Simulation summary

formula, symmetry, system, functional, remark, result, experiment
InAlLa₆C₂, #225, -, r²SCAN, doubtful: the cell and its end members may not have kept one structure, La₃AlC–La₃InC mixing energy (Pm3̄m endmembers as reference) 0.531 meV per atom, -
AlNiGe, #216, [110] axis strained uniaxially by +0.8%, rev-vdW-DF2, without LO-TO splitting, maximum zone-center phonon frequency (no LO-TO splitting) 267 1/cm, -
Ti₃S₂Se₄, #164, -, r²SCAN+rVV10, -, lowest Γ-point phonon frequency excluding acoustic modes (imaginary reported as negative) 24.96 1/cm, -
CN, #58, biaxially strained by -4.5% in the (010) plane, HSE06, without LO-TO splitting, maximum zone-center phonon frequency (no LO-TO splitting) 1547 1/cm, "unstrained CN (Pbca): highest zone-centre phonon = 2340 cm⁻¹ (20 K, Raman spectroscopy)"
PdPtLa₂P₂, #187, -, r²SCAN, -, D(E) averaged from about 0.2 eV below to about 0.2 eV above E_F 0.288 states/eV per atom, -
HfLi₂K₂Se₄, #12, -, HSE12, -, cell volume per atom 24 Å³ per atom, -
Ba₆Se₃TeS₂, #12, -, AM05, doubtful: it includes the strain energy of another functional's geometry, formation energy -2.0 eV/atom, -
yttrium fluorosulfide (YSF), #129, -, HSE06, -, cell volume per atom 19 Å³ per atom, YSF (P63/mmc): volume = 19.75 Å³/atom (diffraction)
ordered InSe₀.₂₅S₀.₇₅, #8, biaxially strained by +0.5% in the (100) plane, r²SCAN+D3(BJ), -, lowest Γ-point phonon frequency excluding acoustic modes (imaginary reported as negative) 45.87 1/cm, -
ZnAuMg, #6, cell parameters taken from MgRhZn, AM05, -, D(E) averaged from about 0.2 eV below to about 0.2 eV above E_F 0.233 states/eV per atom, -
SbNO, #9, -, r²SCAN, without LO-TO splitting, maximum zone-center phonon frequency (no LO-TO splitting) 887 1/cm, -
CrW₂Si₂C₅, #156, -, PBEsol, -, lowest Γ-point phonon frequency excluding acoustic modes (imaginary reported as negative) 50.50 1/cm, -
PbSn₂S₂I₂, #12, -, r²SCAN, -, formation energy -0.6 eV/atom, -
ZnFe₆Ge, #123, -, LDA, -, net magnetization 1.6 μB/atom, -
HgAg₂Cl₂Br₂, #5, +3.38% shear deformation between [001] and [010], PBEsol, without LO-TO splitting, maximum zone-center phonon frequency (no LO-TO splitting) 223 1/cm, -
3C-silicon carbide, -, biaxially strained by +1.5% in the (111) plane, r²SCAN, -, "strain energy 8.664 meV per atom; average in-plane normal stress (+ tensile, − compressive) 8.691 GPa", -
AgNa₂F₃, #71, -, PBEsol, -, S-wave velocity of the polycrystalline material 2.111 km/s; θ_D^el 298.1 K, -
Na3LuO3, Pm-3m, -, PET-OMAD-S (machine-learned potential), without LO-TO splitting, maximum zone-center phonon frequency (no LO-TO splitting) 380 1/cm, -
Ag₂RbFrTe₂, #164, +3.38% shear deformation between [112̄0] and [11̄00], r²SCAN, -, strain energy 2.258 meV per atom; shearing stress (τ) 0.582 GPa, -
Co₂ZrP₂, #164, -, vdW-DF3-opt2, -, cell volume per atom 14 Å³ per atom, -
ordered Sc₀.₇₅Al₀.₂₅N, #65, biaxially strained by -1.5% in the (001) plane, LDA, doubtful: the gap is so narrow that the bands may be crossed or inverted, calculated band-gap energy 0.0 eV, -
SrIrGe2, R-3m, -, LDA, -, cell volume per atom 20 Å³ per atom, -
Cd2Zn3Se5, R3m, -, r²SCAN, -, formation energy -0.8 eV/atom, -
L10 FeNi, #123, [100] axis strained uniaxially by +3%, EAM (force field), -, lowest Γ-point phonon frequency excluding acoustic modes (imaginary reported as negative) 398.0 1/cm, -
ordered AlAs₀.₂₅Sb₀.₇₅, #156, -, LDA, -, elastic constant C13 28.92 GPa; elastic constant C33 126.3 GPa; elastic constant C44 26.71 GPa; Hill-averaged Poisson ratio 0.265; Vickers hardness (empirical model) 4.992 GPa; longitudinal wave speed c_L in a polycrystal 4.939 km/s, -
GaInPAs, #156, -, HSE06, -, calculated smallest direct gap 0.820 eV, -
ordered HfSi₀.₇₅Ge₀.₂₅, #6, cell parameters taken from Pt₄Si₃Ge, r²SCAN, -, mean distance to the closest neighbouring atom 2.467 Å; mean distance d_avg of the 10 nearest atoms from the Hf site 2.801 Å, -
TiW₂Si₂C₅, #160, -, PET-MAD-S 1.6 (machine-learned potential), without LO-TO splitting, maximum zone-center phonon frequency (no LO-TO splitting) 769 1/cm, -
IrCsO₂, #166, -, PBEsol, -, cell volume per atom 15 Å³ per atom, -
chlorofluoromethane (CH₂ClF), #4, under 2 GPa pressure, HSE06+D3, -, calculated band-gap energy 8.1 eV, -
YZrZn6, P-6m2, -, HSE06, -, calculated band-gap energy 0.0 eV, -
CdI2-type germanium diiodide, #164, "+1.5% biaxial strain in (0001), no Poisson relaxation", r²SCAN+rVV10, -, lowest Γ-point phonon frequency excluding acoustic modes (imaginary reported as negative) 48.83 1/cm, -